Computed values

formula, symmetry, system, functional, result, experimental value
V3B4, "Immm, orthorhombic", -1% [100] uniaxial strain, r2SCAN, unit-cell parameter a 2.938 Å; lattice constant b 3.033 Å; c 13.17 Å; mass per unit volume 5.549 g/cm^3; average nearest-neighbor distance 1.948 Å; minimum first-shell coordination distance d_min of V 2.209 Å, "V3B4 (Immm): a = 2.982, b = 3.06, c = 13.225 Å (295 K, diffraction, on the paper's own axes); unstrained V3B4 (orthorhombic, Immm): density 5.43 g/cm³ (theoretical density)"
chalcopyrite AgGaSe2, I-42d, -, r2SCAN, unit-cell parameter a 6.015 Å; c 11.00 Å; mass per unit volume 5.600 g/cm^3; average nearest-neighbor distance 2.480 Å; smallest separation between any silver atom and another atom 2.652 Å, "a = 5.985, c = 10.9 Å (chalcopyrite, 298 K), density 5.7 g/cm³ (chalcopyrite, 298 K)"
Ge2STe, Cm, +0.5% biaxial strain in the (001) plane, PBEsol, unit-cell parameter a 7.165 Å; lattice constant b 4.001 Å; c 6.781 Å; mass per unit volume 5.525 g/cm^3; average nearest-neighbor distance 2.588 Å; minimum first-shell coordination distance d_min of Te 2.794 Å, -
Au4H4SeS3, "Cm, monoclinic", "(100) biaxial strain, ε = -0.8%", r2SCAN+D3(BJ), unit-cell parameter a 12.02 Å; lattice constant b 6.967 Å; c 6.156 Å; mass per unit volume 7.221 g/cm^3; average nearest-neighbor distance 1.695 Å; minimum first-shell coordination distance d_min of Au 2.306 Å, -
α-MgH2, "P4_2/mnm, tetragonal", P = 4.5 GPa, r2SCAN, unit-cell parameter a 4.341 Å; c 2.944 Å; mass per unit volume 1.575 g/cm^3; average nearest-neighbor distance 1.870 Å; minimum first-shell coordination distance d_min of Mg 1.870 Å; maximum first-shell Mg–neighbour separation r_max 1.899 Å, "MgH2 (P42/mnm) at ambient pressure: density 1.45 g/cm³; MgH2 (tetragonal, P42/mnm) at ambient pressure: a = 4.517, c = 3.02 Å"
NaLi5H4At2, "C222, orthorhombic", -, r2SCAN, unit-cell parameter a 5.913 Å; lattice constant b 11.06 Å; c 5.928 Å; mass per unit volume 4.128 g/cm^3; average nearest-neighbor distance 2.261 Å, -
SnGeSi4, P3m1, +1.6% uniaxial strain along [0001], r2SCAN, unit-cell parameter a 3.990 Å; c 20.04 Å; mass per unit volume 3.651 g/cm^3; average nearest-neighbor distance 2.425 Å; minimum first-shell coordination distance d_min of Si 2.365 Å; maximum first-shell Si–neighbour separation r_max 2.628 Å, -
ScIn3GaN5, "R3m, rhombohedral", "(0001) biaxial strain, ε = -2.25%", HSE06, unit-cell parameter a 3.365 Å; c 42.74 Å; mass per unit volume 6.289 g/cm^3; average nearest-neighbor distance 2.054 Å; minimum first-shell coordination distance d_min of In 2.108 Å; maximum first-shell In–neighbour separation r_max 2.166 Å, -